crystal & symmetry & functional & average volume per atom [Å³/atom] & experiment \\
\hline
B6O & R-3m & HSE06 & 7.3 & volume = 7.37 Å³/atom (diffraction) \\